Compound & Space group & System & Functional & Remark & Result & experiment \\
\hline
Ti₄Ni₃P₈ & No. 115 & - & DFT (PBE) & - & formation energy -0.81 eV per atom & - \\
wurtzite aluminium antimonide & - & +0.75% biaxial strain in the (0001) plane & PBE+D3(BJ) & - & volume per atom 29.6 A^3/atom & unstrained AlSb (F-43m): volume = 28.86 Å³/atom (diffraction) \\
YAl₂Si₂ & No. 164 & - & DFT (r2SCAN) & - & volume per atom 20.0 A^3/atom & volume = 20.06 Å³/atom (diffraction) \\
cupric selenate & No. 63 & - & CHGNet 0.3.0 (machine-learned potential) & - & volume per atom 12.5 A^3/atom & - \\
BaPtP & No. 198 & - & DFT (PBE) & doubtful: it includes the strain energy of another functional's geometry & formation energy -1.08 eV per atom & - \\
Ge₃Si & No. 115 & - & DFT (PBE) & - & shear modulus (VRH average) 50.65 GPa; polycrystalline Young's modulus (Hill) 121.6 GPa; elastic stiffness coefficient c11 142.1 GPa; elastic stiffness coefficient c12 18.71 GPa; elastic stiffness coefficient c13 42.12 GPa & - \\
CrFe4 & C2/m & - & DFT (LDA) & - & electronic DOS in a window of about ±0.2 eV centered on the Fermi energy 0.966 states/eV per atom; electron spin polarization in an energy window around E_F 27.05 %; maximum site-projected spin moment 2.095 μ_B & - \\
niobium(IV) oxide & No. 141 & -1% biaxial strain in the (110) plane & PET-OMAD-S (machine-learned potential) & - & energy difference ΔE with respect to the unstrained lattice 1.837 meV/atom; ⟨σ_∥⟩ (tension positive) -2.518 GPa & - \\
VNiI₂F & No. 12 & - & DFT (LDA) & - & calculated band-gap energy 0.00 eV & - \\
titanium monosilicide & No. 65 & - & DFT (PBE) & - & compression modulus 130 GPa & - \\
Sc2AlN3 & P-3m1 & - & GW (G0W0@PBE) & - & calculated minimum direct energy gap 2.943 eV & - \\
half-Heusler ScAuSn & No. 216 & +1.5% uniaxial strain along [001] & RPBE & - & energy difference ΔE with respect to the unstrained lattice 1.223 meV/atom; tension-positive uniaxial stress 1.166 GPa & - \\
In₄NPSb₂ & No. 160 & at 1 GPa & DFT (r2SCAN) & - & electronic DOS in a window of about ±0.2 eV centered on the Fermi energy 0.143 states/eV per atom & - \\
InB3N4 & P-43m & - & DFT (PBE) & without LO-TO splitting & highest Γ-point phonon frequency 981 1/cm & - \\
CaRu₂PAs & No. 107 & - & MACE-MPA-0 (machine-learned potential) & - & formation energy -0.80 eV per atom & - \\
SiGe & No. 44 & - & DFT (LDA) & - & formation energy 0.01 eV per atom & - \\